{"formula": "cubic NaTi₂O₄ (sodium titanium oxide)", "sg": "Fd-3m, no. 227", "xc": "AM05", "calculated E_gap [eV]": 0.0}
{"formula": "PdSb2", "sg": "C2/c", "xc": "DFT-PBEsol", "calculated E_gap [eV]": 0.0, "experiment": "PdSb2 (Pa-3): band gap = 0 eV (a metal, no gap)"}
{"formula": "monoclinic TiGe₂O₆(001) slab", "sg": "C2, no. 5", "case": "5.8 Å thick layer", "xc": "DFT-PBEsol", "calculated E_gap [eV]": 2.5}
{"formula": "tetragonal AlGaSb₂ (aluminum gallium antimonide)", "sg": "P-4m2, no. 115", "xc": "PBE0", "calculated E_gap [eV]": 1.8}
{"formula": "tetragonal ZrCuSiAs(100) slab", "sg": "P4/nmm, no. 129", "case": "3.6 Å thick layer", "xc": "DFT-PBEsol", "calculated E_gap [eV]": 0.0}
{"formula": "tetragonal KMgAs (potassium magnesium arsenide)", "sg": "P4/nmm, no. 129", "xc": "LDA (VWN)", "calculated E_gap [eV]": 1.1}
{"formula": "ZnTe", "sg": "F-43m", "case": "(110) surface, 8.6 Å film", "xc": "DFT-PBEsol", "calculated E_gap [eV]": 1.9, "experiment": "bulk ZnTe (F-43m): band gap = 2.39 eV (2 K)"}
{"formula": "tetragonal LaSi₂TaO₈", "sg": "I-4m2, no. 119", "xc": "DFT-PBEsol", "calculated E_gap [eV]": 3.0}